Sr₄Mg₃Zn (space group P4/mmm, tetragonal) | r²SCAN | wavelength (dip in reflectance) 700 nm | reflectance (dip in reflectance) 56 %
Sc2TiPtN (space group P4/mmm) | r²SCAN | nearest neighbours (Ti–N) 2.01 Å | nearest neighbours (Sc–N) 2.19 Å | nearest neighbours (Sc–Pt) 2.97 Å
CuMnPtO₆ (space group C2/c, monoclinic) | r2SCAN+U | theoretical band gap with spin-orbit coupling 0.00 eV
CsYZnSe₃ (space group Cmcm, orthorhombic) | GW (G0W0 from r2SCAN) | theoretical least direct gap 3.82 eV | quasiparticle weight at valence top 0.78 | quasiparticle weight at conduction bottom 0.80 | theoretical band gap with spin-orbit coupling 3.72 eV | theoretical least direct gap with spin-orbit coupling 3.73 eV; vs experimental value: band gap = 2.29 eV (orthorhombic, single crystal, (001) face), band gap = 2.29 eV ((001) face, optical)
ScHfSn₄ (space group Amm2, orthorhombic) | r²SCAN | interband ε2 (3 eV) 20 | interband ε2 (5 eV) 10
melilite-type Ho₂Be₂SiO₇ | r²SCAN | shear modulus 99.4 GPa | Young's modulus 251 GPa | Poisson ratio 0.26 | density 6.52 g/cm³ | hydrostatic bulk modulus 177 GPa | universal anisotropy index 0.11
NbOF₃ (space group P-1, triclinic) | r2SCAN+rVV10 shifted to the HSE06 gap | onset of direct absorption at 1 per μm 5.75 eV | theoretical onset above band gap 0.30 eV | onset of direct absorption at 10 per μm 6.22 eV | direct absorption at 589 nm 0.00 per μm | efficiency of an ideal solar cell 0.5 μm thick by direct absorption 0.0 %
Y7RuS5 (space group Cmc21) | r²SCAN | plasma frequency 2.41 eV | rms Fermi velocity 3.46 ×10⁵ m/s | resistivity times mean free path 32.1 ×10⁻¹⁶ Ω m² | lowest plasma frequency 1.02 eV | highest plasma frequency 2.92 eV | resistivity times mean free path along best axis 22.2 ×10⁻¹⁶ Ω m²